H6LuNaRu (F-43m, no. 216), Sc_Lu, sublattice concentration 1/4
functional: DFT-HSE06
calculated largest gap near EF: 3.994 eV
calculated electronic gap between occupied and empty levels: 3.994 eV

Au3O2Rb5 (Pbam, no. 55), (100) surface plane, film 7.3 angstroms in thickness
functional: DFT-r2SCAN
calculated Eg^dir: 1.182 eV

AgAu5Zn4 (P4/mmm, no. 123), Sn_Zn (8-fold site), sublattice concentration 1/16
functional: DFT-r2SCAN
length of lattice vector a: 3.089 angstrom
cell parameter along the c axis: 17.04 angstrom
average bond length at the dopant site (8 nearest neighbors): 2.872 angstrom
per-atom volume change ΔV/V0: 1.747 %

zircon scandium vanadate
functional: DFT-HSE06
calculated largest gap near EF: 4.256 eV
calculated electronic gap between occupied and empty levels: 4.256 eV
measured: optical gap = 3.49 eV (77 K, lowest band of the luminescence excitation spectrum)

Fe5Ni3 (Cmmm, no. 65)
functional: PET-OMat-S (machine-learned potential)
Debye temperature from elastic constants: 364.1 K

Hf2S3 (C2/m, no. 12)
functional: DFT-r2SCAN
volume: 19.8 Å^3/atom

ScCoBN (P4/nmm), (100) surface, 8.2 Å film
functional: PBEsol+DMFT
calculated band-gap energy: 0.00 eV

BaAl2S4 (P4/nbm), (100) surface, 3.8 Å film
functional: HISS+SOC
calculated Eg^dir: 4.414 eV
measured: bulk BaAl2S4 (cubic, Pa-3): band gap = 4.1 eV

CsI4RbTl2 (P2/m, no. 10), V_Rb^{0}, 32-atom simulation cell
functional: DFT-r2SCAN
mean radial displacement of the defect's first coordination shell (positive outward): 0.215 angstrom
maximum host-atom displacement Δr_max: 0.285 angstrom

MnFe2Co2 (Fmmm), (010) surface, 7.9 Å film
functional: DFT-PBEsol
remark: doubtful
net magnetization: 1.58 μB per atom

gamma-molybdenum monocarbide
functional: DFT-PBEsol
average DOS within approximately ±0.4 eV of the Fermi level: 0.224 states/eV per atom
VRH shear modulus G: 262.8 GPa
aggregate Young's modulus Y (VRH): 638.7 GPa
stiffness matrix element C11: 665.0 GPa
stiffness matrix element C12: 217.6 GPa
stiffness matrix element C13: 178.8 GPa

MnAl (manganese aluminum) (Pm-3m, no. 221), (110) surface plane, film 10.3 angstroms in thickness
functional: PBEsol+DMFT
largest local d moment surviving at long times in the paramagnet: 3.454 μB
largest unscreened (instantaneous) d-shell local moment: 3.600 μB

MgCdHg3S5 (R3m)
functional: DFT-HSE06
length of lattice vector a: 4.153 angstrom
cell parameter along the c axis: 50.62 angstrom
ρ_calc: 5.923 g/cc
mean nearest-neighbor separation: 2.526 angstrom
separation of the closest pair of atoms: 2.452 angstrom

Sc4C2SSe (P-6m2), (11-20) surface, 8.6 Å film
functional: DFT (LDA)
E_vac − E_VBM: 4.50 eV

CdZn2S3 (P31m), As substituting for S (next to 2 Cd and 2 Zn), 1 in 18
functional: DFT-PBEsol
remark: doubtful: the moment doesn't fit the electron count, so bands are partly filled on this k-mesh
net magnetic moment of the simulation cell (spin only): 0.749 μB
maximum local spin moment: 0.186 μB

Na2PdO3 (C2/m)
functional: DFT-r2SCAN
length of lattice vector a: 5.374 angstrom
cell length b: 9.308 angstrom
cell parameter along the c axis: 5.590 angstrom